First-principles data

Crystal & Space group & System & Method & Remark & Result & measured \\
\hline
CrFeTe$_{2}$(10$\bar{1}$0) slab & P$\bar{3}$m1 & thickness t = 3.5 Å & PBEsol & - & mean distance to the nearest neighbour 2.628 Å; distance between the film's outermost nuclei 2.313 Å; shortest distance between two atoms 2.616 Å & - \\
zinc-blende gallium monophosphide(110) slab & F$\bar{4}$3m & thickness t = 5.8 Å & PBEsol & - & electron affinity 5.00 eV & electron affinity 3.74 eV ((110) face, photoemission ionisation energy less the band gap) \\
AgAl$_{2}$LiPd$_{4}$ & R$\bar{3}$m & copper incorporated on the silver sublattice (Cu$_{Ag}$), 1 out of 4 & PBEsol & doubtful & density of states within about 0.4 eV of the Fermi level 0.382 states/eV per atom & - \\
Bi2Te3 & R-3m & - & PBE+D3(BJ) & - & energy of formation -0.23 eV/atom & formation enthalpy -77.4 kJ/mol, or -0.16 eV/atom (298 K) \\
S$_{4}$TaW & P$\bar{6}$m2 & antimony incorporated on the sulfur sublattice (Sb$_{S}$) (next to 3 W), Sb doping level: 6.25% & LDA & - & density of states within about 0.4 eV of the Fermi level 0.511 states/eV per atom & - \\
L10 iron palladium(110) slab & P4/mmm & thickness t = 9.6 Å & AM05 & - & density of states within about 0.2 eV of the Fermi level 0.901 states/eV per atom; spin polarisation near the Fermi level -68.51 %; largest spin moment on one atom 3.195 μB & - \\
bcc elemental tantalum & - & - & PET-OMat-S (machine-learned potential) & - & volume 18.2 Å³/atom & volume 18.01 Å³/atom (diffraction) \\
As$_{2}$Ga$_{3}$P(010) slab & Imm2 & thickness t = 18.0 Å & PBE+D4 & - & theoretical smallest direct gap 0.960 eV & - \\
Pb$_{2}$SSe & R$\bar{3}$m & neutral vacancy on the lead sublattice (V$_{Pb}$), 28-atom simulation cell, with respect to the elemental phases & LDA & doubtful & defect formation energy 2.24 eV & - \\
CGeSiSn(11$\bar{2}$0) slab & R3m & thickness t = 9.4 Å & PBEsol & - & work function 4.56 eV & - \\
WZ aluminium arsenide(11$\bar{2}$0) slab & - & thickness t = 10.0 Å & HSE06@PBE & - & electron affinity 3.65 eV & AlAs (zincblende, F-43m): electron affinity 3.51 eV (298 K) \\
double perovskite AgCs$_{2}$F$_{6}$In(110) slab & Fm$\bar{3}$m & thickness t = 12.7 Å & PBEsol & - & electron affinity 3.94 eV & - \\